DFT results

r2SCAN predicts that NiMnSe2 (P-3m1) has a volume of 18 Å³ per atom.
r2SCAN+rVV10 predicts that Mn3P2 (P4_2/mcm) has a volume of 18 Å³ per atom.
r2SCAN+U+rVV10 gives Ag2MnCl4 (P-3m1) a volume of 24 Å³ per atom.
r2SCAN+U gives Fe3(PO4)2Cl3 (P-1) a volume of 21 Å³ per atom.
r2SCAN+rVV10 gives BaFe4S5 (Imma) a volume of 21 Å³ per atom.
r2SCAN+U gives CrVO3(PO4) (P1) a volume of 12 Å³ per atom.
r2SCAN+U+rVV10 predicts that 3R-AgFeO2 has a volume of 12 Å³ per atom. In the lab, it shows a volume of 12.39 Å³/atom (diffraction).
r2SCAN gives K5Au9 (R3m) a volume of 24 Å³ per atom.
r2SCAN gives Rb2HfOF4 (P4/mmm) a volume of 20 Å³ per atom.
PBE gives CaSn2F6 (P4_2/m) a volume of 28 Å³ per atom. Experiment gives CaSn2F6 (P-1) a volume of 16.73 Å³/atom (diffraction).
PBE predicts that K3BS3 (P2_1/m) has a volume of 28 Å³ per atom. Experimentally, K3BS3 (P21/c) has a volume of 25.76 Å³/atom (diffraction).
r2SCAN+U predicts that LiV3O4 (C2/m) has a volume of 9 Å³ per atom.
r2SCAN predicts that Nd2Ru3Si3 (P4/nmm) has a volume of 18 Å³ per atom.
r2SCAN+U gives Na3Li5Fe4O12 (C2/m) a volume of 9 Å³ per atom.
vdW-DF-cx predicts that AsTeCl (P6_3mc) has a volume of 26 Å³ per atom.
r2SCAN gives Ba5Zn2Th2O11 (I4/mmm) a volume of 17 Å³ per atom.
r2SCAN predicts that KCrN2H2 (R-3m) has a volume of 10 Å³ per atom.
r2SCAN gives KAl2F7 (P4/mbm) a volume of 12 Å³ per atom.
r2SCAN gives Tl3TaS4 (P-43n) (non-spin-polarized) a volume of 33 Å³ per atom. Experimentally, Tl3TaS4 (I-43m) has a volume of 28.20 Å³/atom (diffraction).
r2SCAN gives SrMnCmO4 (I4mm) a volume of 13 Å³ per atom.
r2SCAN+rVV10 predicts that Cd(OH)Cl·2H2O (P1) has a volume of 10 Å³ per atom.
r2SCAN+U predicts that TlFe(SeO4)2 (P321) has a volume of 16 Å³ per atom.
r2SCAN+rVV10 gives TiNiSb (F-43m) a volume of 17 Å³ per atom. Experimentally, it has a volume of 16.87 Å³/atom (diffraction).
PBE gives Li4NiWO6 (C2) a volume of 9 Å³ per atom.